According to HSE06, BaWO3F2 (Pmmn, No. 59) has a calculated min. direct gap of 5.06 eV, a calculated electronic band gap E_g with SOC included of 5.03 eV, a crystal density of 6.55 g cm⁻³ and a ΔE vs. competing phases of 108 meV atom⁻¹.
At the r2SCAN level, indium antimonate (I41md, No. 109) shows a shear modulus G of 75 GPa and a modulus of elasticity of 198 GPa.
At the DD-r²SCANH with spin-orbit coupling level, tungstic oxide (P21/c, No. 14) shows a calculated energy band gap of 3.6 eV. Measurements on WO3 (phase not stated) find a band gap of 2.7 eV (indirect, approximate).
At the strained cells' stresses (r²SCAN+rVV10) level, MgHg2ZnTe4 (I-42m) (temperature: 600, bands: hse06, carriers: holes, doping: 19) shows a P-wave modulus (AMSET input) of 64 GPa.
At the r2SCAN level, SrLaTiTaO4N2 (P1, No. 1) shows a B_0 of 162 GPa.
According to r²SCAN+rVV10, LiHf4Te8 (C2/m, No. 12) has a B_0 of 32 GPa.
At the r2SCAN level, La3Ni2S7 (I4/mmm, No. 139) shows a formation energy of -1.6 eV per atom.
According to r2SCAN, LiAgGe2Cl6 (Pa-3, No. 205) has a B_0 of 14 GPa.
According to r2SCAN, Bi2SnS4 (Pnma, No. 62) has a net spin moment of 0.0 Bohr magnetons per atom.
At the r2SCAN level, Fe2VAl (I-4m2, No. 119) shows a formation energy of -0.1 eV per atom.
At the Boltzmann equation in PET-MAD, on a structure that the potential relaxed and DFT didn't level, LuGaO3 (P63cm, No. 185) (temperature: 300) shows an off-diagonal share of the lattice thermal conductivity at 300 K in an MLIP-based BTE calculation of 4.31 %, a MLIP-BTE ratio of four-phonon to total scattering for heat-conducting modes at T = 300 K of 4.0 %, a phonon MFP at 50% of cumulative κ_L at 300 K from the Boltzmann transport equation with an MLIP of 102.7 nm, a phonon thermal conductivity along a at 300 K from the BTE with MLIP force constants of 12.64 W m-1 K-1, a BTE-calculated LTC along the b axis at 300 K using a machine-learning force field (MLFF) of 12.64 W m-1 K-1 and a c-axis lattice thermal conductivity at 300 K from the Boltzmann transport equation with a machine-learned potential of 15.69 W m-1 K-1.
According to r²SCAN, harmonic, ScRuGe (P-62m, No. 189) (element: Ge) has a min ω_opt(Γ) (r2SCAN, < 0 if imaginary) of 122 cm-1, a max. phonon frequency at q = 0 (r2SCAN, without NAC) of 316 cm-1, an ω_min at cell-doubling q-points (r2SCAN, negative if imaginary) of 81 cm-1, a frequency of the most unstable phonon mode from r2SCAN (negative, or 0 if all modes are stable) of 0 cm-1, a r²SCAN maximum phonon frequency ω_max of 322 cm-1 and a first moment of the normalized r2SCAN phonon density of states of 198 cm-1.
At the r2SCAN level, ScHf7Os8 (I4/mmm, No. 139) shows a calculated energy band gap of 0.0 eV.
According to r2SCAN, Ta3MnFe8Al4 (Pm-3m, No. 221) has a B_0 of 228 GPa.
According to r²SCAN+U, ZrTi2O3 (P-62m, No. 189) has a crystal density of 5.79 g cm⁻³, a ΔE vs. competing phases of 77 meV atom⁻¹ and a DOS at the Fermi level of 0.06 per eV per atom.
At the HSE06 level, Ba3Ti3O6(BO3)2 (P-62m, No. 189) shows an atomic volume of 13 A^3/atom. Measurements on Ba3Ti3O6(BO3)2 (P-62m) find a volume of 13.03 Å³/atom (diffraction).
According to r2SCAN, TiV5N3 (Cm, No. 8) has a root mean square Fermi velocity of 3.16 10⁵ m/s, a plasma energy along the a direction of 3.15 eV, an intraband plasma frequency for b-axis polarisation of 3.12 eV and an intraband plasma frequency for c-axis polarisation of 3.79 eV.
According to PBEsol, the (21-30) surface plane of SrPtAg4 (P-6m2, No. 187) has a surface energy of 1.1 J m-2.
According to AMSET without the carriers' screening of phonons (r²SCAN's bands fitted to HSE06's, with spin-orbit coupling), ordered Hg0.5Zn0.5Se (I-42d, No. 122) has a μ_e (AMSET, 900 K) of 135 cm2/V·s, an AMSET power factor at 900 K and optimal electron doping of 3.9 μW/(cm K²), an n-type Seebeck coefficient S (10¹⁹ cm⁻³, 900 K, AMSET) of -151 μV/K, a peak dimensionless figure of merit for electron carriers at 900 K with an assumed phonon thermal conductivity κ_ph of 0.28, a μ_e (AMSET, 900 K, second-best axis) of 134 cm2/V·s and a polar optical phonon scattering rate of electrons in the pure crystal at 900 K of 117.9 per ps.
At the r2SCAN level, diantimony pentasulfide (P21/c, No. 14) shows a high-frequency dielectric constant ε_∞ (r2SCAN) of 8.53.
According to r2SCAN, the (001) surface plane of Cu5Al9TiS20 (C2/m, No. 12) has a surface energy of 0.7 J m-2.
According to PBEsol+DMFT at 600 K with no U on the anions, paramagnetic, at long wavelengths, BaPbMnTiO6 (R3m) (double counting: following, bands: pbesol, kelvin: 600, wavelength: 633) has a DMFT refractive index n in the long-wavelength limit of 2.84.
At the revTPSS level, Ca6Pb2ON (Fm-3m) shows a crystal density of 4.91 g cm⁻³ and a DOS at the Fermi level of 0.52 per eV per atom.
According to Boltzmann equation in r²SCAN+rVV10, ZnInNS (R3m) (temperature: 300, grain: 20) has a κ_l,avg (300 K, phonon BTE, r2SCAN) of 29.79 W m-1 K-1, a lattice thermal conductivity along the least conductive direction at 300 K (BTE, r2SCAN) of 18.46 W m-1 K-1, a ratio of κ_L in the most conductive direction to that in the least conductive at 300 K (Boltzmann transport, r²SCAN) of 1.92, an average relative linewidth ⟨Γ/ω⟩ at 300 K from the r2SCAN phonon Boltzmann equation of 0.71 %, an off-diagonal share of the lattice thermal conductivity at 300 K from r2SCAN Boltzmann transport of 0.44 % and a direction-averaged lattice thermal conductivity κ_L for 20 nm grains at 300 K from dispersion-corrected r2SCAN of 5.16 W m-1 K-1.